| Crystal | Space group | System | expt. | Functional | Remark | Result |
|---|---|---|---|---|---|---|
| Lu2CuO4 | No. 139 | - | - | hybrid DFT (HSE06) | - | volume 11.8 Å³/atom |
| Al4ZrGeS10 | No. 38 | biaxially strained by +0.5% in the (100) plane | - | DFT (r2SCAN) | - | longest distance from Ge to its first shell of neighbours 2.550 Å; strain normal to the (100) plane -0.385 % |
| Sc2VNiO6 | No. 14 | - | - | hybrid DFT (HSE06) | doubtful: it includes the strain energy of another functional's geometry | formation energy -2.96 eV/atom |
| Fe2CoNi5 | No. 47 | -1.2% [001] uniaxial strain | - | DFT (PBEsol) | - | volume 10.5 Å³/atom |
| Sc2Si4O11 | No. 2 | at 1.5 GPa | - | MGGAC | - | mean electron effective mass 1.68 m_e |
| LaCoAl6 | No. 123 | - | - | DFT (r2SCAN) | - | bulk modulus 91 GPa |
| HfTiVSe6 | No. 156 | - | - | HSE12s | - | largest spin moment on one atom 1.434 μB |
| Pb2CdSnS4 | R-3m | - | - | PET-OMAD-S (machine-learned potential) | - | formation energy -0.52 eV/atom |
| BiSb2Te3 | No. 164 | - | - | rev-vdW-DF2 | - | formation energy -0.15 eV/atom |
| Sr2Pb2Mg2P2BiSb | Cm | - | - | DFT (PBEsol) | - | volume 28.3 Å³/atom |
| C4H5F3O3 | P-1 | at 6 GPa | - | PET-MAD-S 1.6+D3(BJ) (machine-learned potential) | - | volume 7.7 Å³/atom |
| 14H-SiC | P3m1 | - | SiC (phase not stated): formation enthalpy = -65.3 kJ/mol, or -0.338 eV/atom (298 K) | PBEsol+D3(BJ) | doubtful: it includes the strain energy of another functional's geometry | formation energy -0.29 eV/atom |
| cubic double perovskite strontium aluminum niobate | - | +2.4% [111] uniaxial strain | - | PET-OMAD-S (machine-learned potential) | - | energy relative to the unstrained cell 5.599 meV/atom; uniaxial stress, positive in tension 6.332 GPa |
| Ga3BP4 | Amm2 | - | - | SCAN+rVV10 | - | formation energy -0.29 eV/atom |
| CsSiH | P21/m | - | - | DFT (PBEsol) | - | bulk modulus 15 GPa |
| W3TiC2Ge2 | No. 156 | - | - | DFT (PBEsol) | - | formation energy -0.23 eV/atom |
| ZnAl4As4S | No. 160 | -3.6% biaxial strain parallel to (0001), zero out-of-plane strain | - | DFT-LDA | - | computed band gap 1.04 eV |
| InSiO3 | No. 162 | -1% [1-100] uniaxial strain | - | mBJ | - | computed band gap 4.10 eV |
| U2N2S | No. 164 | - | - | DFT (r2SCAN) | - | net magnetic moment 0.80 μB/atom |
| Mo3S5Se | R3 | on the lattice of Sn3S5Se | - | r2SCAN+rVV10 | - | computed smallest direct gap 0.701 eV |
| Mo2Au | No. 139 | - | - | DFT (PBEsol) | - | volume 15.8 Å³/atom |
| TaAg | No. 123 | - | - | hybrid DFT (HSE06) | - | density of states within about 0.2 eV of the Fermi level 0.637 states/eV per atom; mean Fermi velocity 6.892 10⁵ m/s; shear modulus (Hill average) 52.29 GPa; Young's modulus (Hill average) 141.8 GPa; elastic constant C11 268.1 GPa; elastic constant C12 106.2 GPa |
| Au2Pb5 | No. 166 | - | - | hybrid DFT (HSE06) | - | volume 29.2 Å³/atom |
| TaMo2S5Te | P3m1 | - | - | r2SCAN+D3(BJ) | without LO-TO splitting | highest zone-center phonon frequency 453 cm-1 |
| FeAgCu2 | I-4m2 | - | - | DFT (PBEsol) | - | elastic constant C33 181.8 GPa; elastic constant C44 80.94 GPa; Poisson's ratio (Hill average) 0.359; longitudinal speed of sound in a polycrystal 4.792 km/s; transverse speed of sound in a polycrystal 2.245 km/s; elastic Debye temperature 321.3 K |
| CsLiTeSe | No. 156 | - | - | DFT (r2SCAN) | - | computed smallest direct gap 0.469 eV |
| Ti5VC2 | Pm | - | - | DFT (PBEsol) | - | formation energy -0.43 eV/atom |
| copper | No. 229 | at 2 GPa | Cu (Fm-3m) at ambient pressure: volume = 11.81 Å³/atom (diffraction) | TM | - | volume 11.2 Å³/atom |
| SrTlO6I | P312 | - | - | DFT-LDA | - | formation energy -1.34 eV/atom |
| NiPbF6 | R-3 | - | - | DFT (r2SCAN) | - | shear modulus (Hill average) 27.03 GPa; Young's modulus (Hill average) 64.77 GPa; elastic constant C11 60.56 GPa; elastic constant C12 4.28 GPa; elastic constant C13 33.40 GPa; elastic constant C33 88.65 GPa |
| SnTiSSe3 | No. 6 | - | - | DFT (r2SCAN) | - | density of states within about 0.2 eV of the Fermi level 0.211 states/eV per atom |
| HfTiMo2O10 | No. 2 | +0.8% [001] uniaxial strain | - | SevenNet-l3i5 (machine-learned potential) | - | volume 16.6 Å³/atom |